Simulation summary

WC run on ordered Sn0.5Si0.5O2 (space group C2221, no. 20), neutral missing Sn atom (v(Sn)), 24-atom supercell finished: net spin moment of the cell = 4 μB, largest spin moment on one atom = 0.871 μB
PBE+D3(BJ) run on ordered Zr0.5Ti0.5SSe (space group P-3m1, no. 164), neutral missing Se atom (v(Se)), vs. pure elements, 24 atoms/cell finished: defect formation energy = 2.8 eV
r²SCANh run on ordered InP0.6Sb0.4(100) surface (space group I-4m2, no. 119), 8.7-Å-thick slab finished: ionization potential = 5.1 eV
rev-vdW-DF2 run on Nb2Mo3(110) surface (space group I4/mmm, no. 139), 6.7-Å-thick slab finished: density of states within about 0.2 eV of the Fermi level = 1.123 states/eV per atom
PBEsol run on hexagonal NiSe(10-10) surface (space group P63/mmc, no. 194), 12.7-Å-thick slab finished: density of states within about 0.2 eV of the Fermi level = 0.658 states/eV per atom
r²SCAN run on Mn2AlSb (space group P21), (100) surface, 14.8 Å film finished: calculated band gap = 0.0 eV
PBEsol run on Cd2Hg4S3Te3 (space group P3m1, no. 156), substitutional Bi on the S site (Bi(S)) (next to 3 Cd and 1 Hg), on 1 of 9 sublattice sites finished: lattice constant a = 4.402 Å, lattice constant c = 21.60 Å, mean distance from the doped site to its 4 nearest neighbours = 2.811 Å, change in volume per atom = 2.004 %
PBE run on L10 FePt (space group P4/mmm), (110) surface, 3.8 Å film (remark: doubtful: it includes the strain energy of another functional's geometry) finished: surface energy = 2.0 J/m²
mBJ run on ordered Hf0.5Zr0.5GeO4 (space group I-4, no. 82), neutral missing O atom (v(O)) (site 2 of 2), 24-atom supercell finished: calculated widest gap near the Fermi level = 3.664 eV, calculated gap between filled and empty levels = 3.664 eV
r²SCAN run on sudovikovite (PtSe2), substitutional P on the Se site (P(Se)), doped with 16.7% phosphorus (remark: doubtful: the average over energy may be far from the value at the Fermi level itself, and can even change the other way) finished: density of states within about 0.4 eV of the Fermi level = 0.226 states/eV per atom
PBE+D3(BJ) run on AlN (space group F-43m), (110) surface, 6.2 Å film finished: calculated smallest direct gap = 2.639 eV [measured: AlN (F-43m): smallest direct gap 5.93 eV (film, spectroscopic ellipsometry)]
PBEsol run on ordered Ba0.5Sr0.5NbO3 (space group P4/mmm, no. 123) finished: density of states within about 0.4 eV of the Fermi level = 0.241 states/eV per atom
PW91 run on IrCoAl2, film with its surfaces parallel to the (110) planes, approx. thickness 8 Å, Ag instead of the outermost Al finished: density of states within about 0.2 eV of the Fermi level = 0.977 states/eV per atom, spin polarisation near the Fermi level = -36.36 %, largest spin moment on one atom = 1.387 μB
PBE run on ScSbSeTe2 (space group R3m, no. 160), two-dimensional (2D) nanosheet, 1 monolayer finished: calculated band gap = 1.1 eV
PBEsol run on WS2, substitutional Se on the S site (Se(S)) in a sheet, on 1 of 24 sublattice sites (remark: doubtful) finished: electron affinity = 3.9 eV
PET-OMat-S (machine-learned potential) run on Al2InGa2P3As2 (space group Cm) finished: volume = 23 Å³ per atom
vdW-DF-cx run on aurivilliusite (Hg2OI), two-dimensional (2D) nanosheet, 1 monolayer (remark: doubtful: it includes the strain energy of another functional's geometry) finished: energy of formation = -0.2 eV per atom
r²SCAN run on Th2Cu(101) surface (space group I4/mcm, no. 140), 11.1-Å-thick slab finished: mean distance to the nearest neighbour = 2.910 Å, distance between the film's outermost nuclei = 9.496 Å, shortest distance between two atoms = 2.764 Å
HSE06 run on GeSc2S4 (space group I-4m2), (100) surface, 5.2 Å film finished: electron affinity = 3.5 eV
PBE run on zinc-blende InSb (space group F-43m), (110) surface, 6.9 Å film finished: electron affinity = 4.4 eV [measured: electron affinity 4.59 eV (single crystal, (110) face, photoelectric threshold minus gap)]
MACE-MPA-0 (machine-learned potential) run on WC-type NbN(11-20) surface, 10.4-Å-thick slab finished: surface energy = 2.4 J/m²
PW91 run on Cu6SeS5 (space group P3m1, no. 156), neutral missing Cu atom (v(Cu)) (site 6 of 6), 36-atom supercell finished: density of states within about 0.4 eV of the Fermi level = 0.407 states/eV per atom
HSE06@PBE run on 2H-SnS2 (space group P-3m1), sheet, 5 layers finished: calculated band gap = 2.2 eV [measured: SnS2 (P-3m1): band gap 2.27 eV (monolayer)]
RPBE run on MgZn2O3 (space group P-3m1, no. 164), substitutional Sb on the Mg site (Sb(Mg)), biaxial ε_∥ = +3% in (0001) ({111} in cubic indices), 1/4 substitution finished: calculated widest gap near the Fermi level = 0.582 eV, calculated gap between filled and empty levels = 0.000 eV [measured: MgZn2O3 (alloy, P63mc): band gap 3.99 eV (film, optical transmission)]
PBEsol run on MnS (space group Fm-3m), (110) surface, 5.1 Å film (remark: doubtful: it includes the strain energy of another functional's geometry) finished: surface energy = 1.0 J/m²
LDA run on ordered Ga0.4Al0.6As(100) surface (space group Imm2, no. 44), 6.1-Å-thick slab finished: electron affinity = 5.1 eV
r²SCAN run on ordered Ta0.5Nb0.5MoS4, two-dimensional (2D) nanosheet (remark: doubtful: it includes the strain energy of another functional's geometry) finished: energy of mixing from NbMoS4 and TaMoS4 as such sheets = -0.382 meV/atom
PBE run on ordered Sn0.1Ge0.9 (space group Cm, no. 8), neutral missing Ge atom (v(Ge)) (site 7 of 9), 30-site supercell, μ_Sn at the Sn-rich limit (remark: doubtful) finished: defect formation energy = 1.8 eV
HSE06@PBE run on NaI, film with its surfaces parallel to the (110) planes, approx. thickness 11 Å, Ag instead of the outermost Na finished: calculated band gap = 2.8 eV
r²SCAN+rVV10 run on Ti2WSi6 (space group C222, no. 21) finished: density of states within about 0.4 eV of the Fermi level = 0.282 states/eV per atom
r²SCAN+D3(BJ) run on zinc-blende CuCl(110) surface (space group F-43m, no. 216), 7.5-Å-thick slab (remark: doubtful: it includes the strain energy of another functional's geometry) finished: surface energy = 0.2 J/m²
HSE06@PBE run on SnPtS2Se2 (space group P2/m, no. 10), two-dimensional (2D) nanosheet, 2L finished: ionization potential = 6.0 eV